ScVTe2O8 (P21/c): theory against experiment

Density
- experiment: 4.742 g/cm³ (calculated from unit cell)
- calculated, HSE: 4.16 g/cm³
- calculated, r²SCAN+rVV10: 4.87 g/cm³

Volume
- experiment: 13.98 Å³/atom (298 K, diffraction)
- calculated, HSE: 15.94 Å³/atom
- calculated, r²SCAN+rVV10: 13.61 Å³/atom